DFT results

KLi6BiO6 (potassium lithium bismuth oxide) (No. 166) | r²SCAN | mean atomic volume: 10.6 Å3/atom; vs observed: volume 10.65 Å³/atom (293 K, diffraction)
Zr-Ti-Nb compound ZrTi2Nb6 (No. 69) | PET-OMat-S (machine-learned potential) | mean atomic volume: 18.6 Å3/atom
ScTiN (scandium titanium nitride) (No. 187) | PBEsol | mean atomic volume: 13.5 Å3/atom
Sr4SnTe5 (strontium tin telluride) (No. 139) | r²SCAN | mean atomic volume: 36.8 Å3/atom
InAl3P3As (No. 25) | PBEsol | mean atomic volume: 22.2 Å3/atom
CuAsS (No. 164), (10-10) in-plane biaxial strain of -2.4% | MS0 | mean atomic volume: 18.7 Å3/atom; vs observed: unstrained CuAsS (Pnma): volume 19.35 Å³/atom (298 K, diffraction)
Ca3GaO (calcium gallium oxide) (No. 221), (001) in-plane biaxial strain of +1.6% | LDA (remark: doubtful: the k-mesh, or the interpolation on it, may be too coarse) | mean atomic volume: 20.6 Å3/atom
Ta-Nb compound Ta3Nb2 (No. 166) | r²SCAN | mean atomic volume: 18.0 Å3/atom
MnPd2PtO6 (Cmmm), -0.75% biaxial strain in the (001) plane | PBEsol | mean atomic volume: 11.0 Å3/atom
BiSbAs2 (No. 160), ε_[1-100] = -1%, uniaxial | rVV10 | mean atomic volume: 29.9 Å3/atom
BaY2Si6 (R-3m) | r²SCAN-L | mean atomic volume: 20.9 Å3/atom
In4BiSb2Se (No. 121) | LDA | mean atomic volume: 34.2 Å3/atom
Pb2CuS3 (Immm) | LDA | mean atomic volume: 21.4 Å3/atom
Cd2Hg4Se3S3 (P1) | PBEsol | mean atomic volume: 26.8 Å3/atom
CaV2O6 (C2/m) | AM05 | mean atomic volume: 14.2 Å3/atom
AlGa3N2As2 (P3m1) | HSE06 | mean atomic volume: 16.7 Å3/atom
wurtzite CdSe | LDA | mean atomic volume: 27.2 Å3/atom; vs observed: volume 28.05 Å³/atom (diffraction)
MgLa2Y (I-4m2) | r²SCAN+SOC | mean atomic volume: 32.5 Å3/atom
NaInSnF6 (P312), +1% biaxial strain in the (0001) plane | PBEsol | mean atomic volume: 18.1 Å3/atom
Al5N2As2Sb (No. 160) | r²SCAN | mean atomic volume: 18.4 Å3/atom
SrPb3S4 (R-3m), +1% uniaxial strain along [1-100] | HSE06 | mean atomic volume: 27.0 Å3/atom
B1 GaN | TPSS | mean atomic volume: 9.6 Å3/atom; vs observed: GaN (P63mc): volume 11.52 Å³/atom (diffraction)
21R-SiC, ε_[1-100] = +1.2%, uniaxial | Tersoff (force field) | mean atomic volume: 10.4 Å3/atom; vs observed: unstrained SiC (P3m1): volume 10.33 Å³/atom (diffraction)
MgCd2HgO4 (magnesium cadmium mercury oxide) (No. 65) | SevenNet-l3i5 (machine-learned potential) | mean atomic volume: 13.0 Å3/atom